First-principles data

According to PBE, TiCoSi (No. 62) (uniaxial strain ∥ [010]: -3%) has an a of 6.173 Å, a lattice constant b of 3.601 Å, a c-axis length of 6.987 Å, a mass density of 5.769 g cm⁻³, a mean nearest-neighbour distance of 2.378 Å and a minimum first-shell distance around Si of 2.269 Å. In the lab, TiCoSi (Pnma) shows a = 6.1 Å (powder, Guinier X-ray diffraction, on the paper's own axes).